DFT results

Crystal, Symmetry, System, experiment, Theory, Bulk modulus [GPa]
PtZn3Se3Te, P4/mmm, -, -, PET-OMat-S (machine-learned potential), 75
LaNiZn2, Cmmm, -, -, MACE-MPA-0 (machine-learned potential), 60
AsNb, P-6m2, -, "AsNb (tetragonal, I41md): bulk modulus = 180 GPa (high-pressure XRD)", PBE+D3(BJ)-ATM, 172
Ni5S8, C2/m, -, -, PET-OMat-S (machine-learned potential), 66
InS, R3m, using the InSe cell parameters, -, PBE+D3(BJ), 11
GaInMg3O6, R3m, -, -, MACE-MPA-0 (machine-learned potential), 130
MgSnGe2O7, C2, -, -, MACE-MPA-0 (machine-learned potential), 133
O2V, I4/mmm, -, "O2V (monoclinic M1, P21/c): bulk modulus = 194 GPa (single crystal, 300 K, single-crystal XRD equation of state)", DFT-PBE, 80